Ba2GaHg3 (Pmm2); HISS; atomic volume: 31.3 Å³/atom
InOScYb2 (P4/mmm); hybrid DFT (HSE06); atomic volume: 21.1 Å³/atom
ordered Sn0.5Si0.5O2 (Cmmm), +2% biaxial strain in the (010) plane; DFT (PBEsol); atomic volume: 10.3 Å³/atom
RhRu2Sc3 (P-3m1); DFT-LDA; atomic volume: 15.5 Å³/atom
ordered Si0.5Ge0.375Sn0.125 (Cm), -2% biaxial strain in the (001) plane; HSEsol; atomic volume: 22.3 Å³/atom
Cd2Se3Te2Zn3 (R3m), -1% biaxial strain in the (11-20) plane; DFT (r2SCAN); atomic volume: 27.1 Å³/atom
Al2As2In3P3 (R3m), at 1.5 GPa; hybrid DFT (HSE06); atomic volume: 24.1 Å³/atom
ordered Sb2Se0.5Te2.5 (C2/m); DFT-LDA; atomic volume: 30.5 Å³/atom
Ba2C4CaCdO12 (Pm); SevenNet-l3i5+D3(BJ) (machine-learned potential); atomic volume: 13.4 Å³/atom
S12TeY6 (R-3); hybrid DFT (HSE06); atomic volume: 23.7 Å³/atom
PtSnZn (F-43m); DFT-LDA; atomic volume: 18.9 Å³/atom
Ta2CrMnCo2 (C2/m); SevenNet-0 (machine-learned potential); atomic volume: 13.1 Å³/atom
FH2Li3 (P-3m1); r²SCAN+D3(BJ)+SOC; atomic volume: 7.8 Å³/atom
Cu2YZr (Fm-3m); DFT (r2SCAN); atomic volume: 18.9 Å³/atom
ordered Cd0.25Mg0.75Te (Pmm2); SG4; atomic volume: 33.5 Å³/atom
La2RuPd (Fm-3m); DFT (r2SCAN); atomic volume: 23.4 Å³/atom
AsGeRu2Sr (I4mm), +1% biaxial strain in the (001) plane; DFT (PBEsol); atomic volume: 18.8 Å³/atom
LaPtSb (F-43m); PET-OMat-S (machine-learned potential); atomic volume: 26.9 Å³/atom
Cu2KNaSe2 (P-3m1), -3% biaxial strain in the (0001) plane; hybrid DFT (HSE06); atomic volume: 21.5 Å³/atom
M-YTaO4 (C2/c), +3% uniaxial strain along [100]; PET-OMAD-S (machine-learned potential); atomic volume: 12.2 Å³/atom [observed: unstrained YTaO4 (P2/c): volume = 12.22 Å³/atom (diffraction)]
CuIrSr2 (R3m); SCAN+rVV10; atomic volume: 30.1 Å³/atom
PtSe8SnZr2 (P3m1), +3% biaxial strain in the (0001) plane; HSE06+D3(BJ); atomic volume: 23.7 Å³/atom
Ca3O6W (P2_1/c), +2.4% biaxial strain in the (100) plane; PET-OMat-S (machine-learned potential); atomic volume: 13.8 Å³/atom [observed: unstrained Ca3O6W (P21/c): volume = 12.91 Å³/atom (diffraction)]
TiSi2-type Al2Ru, -2% biaxial strain in the (001) plane; DFT (PBEsol); atomic volume: 13.4 Å³/atom
Al2AsB4P5 (Cm); PET-OMat-S (machine-learned potential); atomic volume: 14.9 Å³/atom
CdF6Tl2Zn (P4/mmm), +1.2% biaxial strain in the (001) plane; DFT (r2SCAN); atomic volume: 15.9 Å³/atom
Ca2GaNbO6 (I4/m); MACE-MPA-0+D3(BJ) (machine-learned potential); atomic volume: 11.8 Å³/atom
c-Zr3N4 (I-43d), -0.5% biaxial strain in the (110) plane; DFT (r2SCAN); atomic volume: 11.0 Å³/atom [observed: unstrained Zr3N4 (I-43d): volume = 10.94 Å³/atom (diffraction)]
BaFeO6Te (P312); DFT (PBEsol) (remark: doubtful); atomic volume: 14.3 Å³/atom
AsBaNa (P6_3/mmc); PET-OMat-S (machine-learned potential); atomic volume: 31.5 Å³/atom
AgInNi2 (P4/mmm); SCAN; atomic volume: 14.2 Å³/atom
N2ScY (Pmmn); DFT (r2SCAN); atomic volume: 13.1 Å³/atom